Computed values

PbCdSeTe (R3m), at 6 GPa; PBEsol; cell volume per atom: 25.1 A^3/atom
PbPS3, 2D sheet; HSE06@PBE; theoretical electronic band gap: 2.80 eV
chalcopyrite AgGaSe2; PBEsol; Voigt–Reuss–Hill shear modulus: 18.66 GPa; Young's modulus (Voigt–Reuss–Hill average): 50.77 GPa; elastic stiffness coefficient c11: 79.51 GPa; elastic stiffness coefficient c12: 53.90 GPa; elastic stiffness coefficient c13: 52.39 GPa [experimental value: C11 80.1 GPa (inelastic neutron scattering), C12 51.6 GPa (inelastic neutron scattering), C13 52.6 GPa (inelastic neutron scattering)]
YTiO3 (R-3c); PBEsol; ρ: 5.415 g/cm^3; nearest-neighbor distance averaged over all atoms: 2.042 Å; unit-cell edge length a: 5.530 Å; c-axis length: 12.84 Å; mean distance d_avg of the 6 nearest atoms from the Ti site: 1.999 Å